Computed values

Calculations on rhombohedral NaFe$_{4}$BiO$_{8}$ (#160) with LAK (remark: not the ground state) yield a magnetic moment of 1.42 μB per atom. With PET-MAD-S 1.6 (machine-learned potential), we obtain for wurtzite InN (P63mc) (at 1.5 GPa) an atomic volume of 15.4 Å³ per atom. When InN (P63mc) at ambient pressure is measured, the volume is 15.39 Å³/atom (diffraction). With DFT (PBE), we obtain for monoclinic MgZn$_{3}$O$_{4}$ (#6) (external pressure of 2 GPa) an atomic volume of 12.2 Å³ per atom. With vdW-DF-C09, we obtain for Li2TaSbO6 (R3) a ΔH$_{f}$ of -2.33 eV/atom. With DFT-LDA, we obtain for a two-dimensional structure of NbWS$_{4}$ (ΔL/L$_{0}$ = +2% along the in-plane direction orthogonal to a shortest lattice vector, other dimensions clamped) a WF of 6.22 eV. With PBE+D3(BJ), we obtain for CdI2-type platinum diselenide (-1% biaxial strain parallel to (0001)) a lattice parameter a of 3.734 angstrom, a unit-cell parameter c of 4.887 angstrom, a ρ of 9.935 g/cm³, an average nearest-neighbor distance ⟨d$_{NN}$⟩ of 2.518 angstrom, a shortest Pt nearest-neighbour distance of 2.518 angstrom and a longest Pt–X distance (X = first-shell neighbor) of 2.518 angstrom. When unstrained PtSe2 (P-3m1) is measured, the density is 9.53 g/cm³. When unstrained PtSe2 (hexagonal, P-3m1) is measured, a = 3.75, c = 5.06 Å. With DFT (PBEsol), we obtain for tetragonal GaAl$_{2}$P$_{3}$ (#119) (+2% biaxial strain parallel to (100)) a unit-cell parameter c of 16.70 angstrom, a ρ of 2.864 g/cm³, an average nearest-neighbor distance ⟨d$_{NN}$⟩ of 2.376 angstrom, a shortest Al nearest-neighbour distance of 2.376 angstrom, a longest Al–X distance (X = first-shell neighbor) of 2.401 angstrom and a lattice strain Δd/d$_{0}$ of the (100) planes of -1.133 %. With SCAN, we obtain for rhombohedral Ti$_{4}$VN$_{5}$ (#166) (remark: doubtful: it includes the strain energy of another functional's geometry) a ΔH$_{f}$ of -1.83 eV/atom. With SevenNet-0 (machine-learned potential), we obtain for Ti3Mn (Pm-3m) a lowest optical-branch frequency at the BZ center (negative for an imaginary mode) of 62.77 1/cm. Calculations on rhombohedral ZnPbSSe (#160) with PBE0 yield a calculated min. direct gap of 1.828 eV. Calculations on tetragonal Si$_{3}$C$_{2}$Ge (#119) (-1.5% biaxial strain parallel to (001)) with DFT-LDA yield an atomic volume of 12.7 Å³ per atom. Calculations on rhombohedral ScInGa$_{2}$O$_{6}$ (#146) with hybrid DFT (HSE06) yield a calculated band gap of 4.51 eV.